YRh2 in Fd-3m by MS2 -> formation enthalpy -0.7 eV atom⁻¹ [observed: formation enthalpy -196 kJ/mol (by direct-synthesis calorimetry)]
Pb2MnO4 in No. 114 by MS2 -> formation enthalpy -1.5 eV atom⁻¹
scheelite-type strontium molybdate by LDA -> formation enthalpy -2.9 eV atom⁻¹ [observed: formation enthalpy -1561.1 kJ/mol (298 K)]
fluorite cadmium fluoride in No. 225 by r2SCAN -> formation enthalpy -2.5 eV atom⁻¹ [observed: formation enthalpy -700 kJ/mol, or -2.42 eV/atom (298 K, thermochemical tables)]
Li2In2GeSe6 in Cc by AM05 -> formation enthalpy -0.7 eV atom⁻¹
ErSi (erbium monosilicide) in No. 63 by RPBE -> formation enthalpy -0.8 eV atom⁻¹
Li2CdGeS4 in Pmn21 by r²SCANh -> formation enthalpy -1.0 eV atom⁻¹
Pr3Ga3Ge2O10S3 in No. 190 by r²SCANh -> formation enthalpy -2.4 eV atom⁻¹
B6P (boron subphosphide) in No. 166 by vdW-DF2 -> formation enthalpy -0.3 eV atom⁻¹ [observed: formation enthalpy -129.7 kJ/mol (298 K, from white phosphorus; uncertainty up to 25 kcal/mol; assumed Debye temperature used, vapour equilibrium)]
CrCl2 in Pnnm by PBE+U -> formation enthalpy -1.5 eV atom⁻¹ [observed: formation enthalpy -395.4 kJ/mol (orthorhombic, 298 K)]
α-BiB3O6 in C2 by HSE06+D3 -> formation enthalpy -2.2 eV atom⁻¹
Th3N4 (thorium(IV) nitride) in No. 166 by r²SCAN, corrected for spin-orbit coupling -> formation enthalpy -1.8 eV atom⁻¹ [observed: formation enthalpy -1315 kJ/mol (298.15 K, National Bureau of Standards evaluation of thermochemical measurements)]
russellite bismuth tungstate by LDA -> formation enthalpy -2.0 eV atom⁻¹ [observed: formation enthalpy -1441 kJ/mol (oxide-melt solution calorimetry)]
rock salt calcium telluride by BEEF-vdW -> formation enthalpy -1.7 eV atom⁻¹ [observed: formation enthalpy -65 kcal/mol, or -1.41 eV/atom (NaCl type, 298 K)]
β-uranium trioxide in No. 4 by r²SCANh -> formation enthalpy -3.3 eV atom⁻¹ [observed: formation enthalpy -1220 kJ/mol (β)]
beta-silver molybdate by r²SCAN0 -> formation enthalpy -1.3 eV atom⁻¹ [observed: formation enthalpy -840.9 kJ/mol]
Sr2ZnSn2OS6 in P-421m by PBE+D3 -> formation enthalpy -1.3 eV atom⁻¹
ordered In0.5Al0.5P in No. 122 by HSE06 -> formation enthalpy -0.5 eV atom⁻¹
Rb4Ge(P2S6)2 in No. 15 by RPBE -> formation enthalpy -0.7 eV atom⁻¹
cubic Y2O3 in Ia-3 by optB86b-vdW -> formation enthalpy -3.8 eV atom⁻¹ [observed: formation enthalpy -1905.3 kJ/mol (298 K)]
Ni3Sn4 in No. 12 by PBE -> formation enthalpy -0.2 eV atom⁻¹ [observed: formation enthalpy -168 kJ/mol, or -0.2487 eV/atom (solution calorimetry in liquid tin)]
LuCoC2 in Amm2 by OFR2 -> formation enthalpy -0.4 eV atom⁻¹
HoPt2 in Fd-3m by PBE -> formation enthalpy -1.1 eV atom⁻¹
CsDyCdSe3 in No. 63 by vdW-DF-cx -> formation enthalpy -1.4 eV atom⁻¹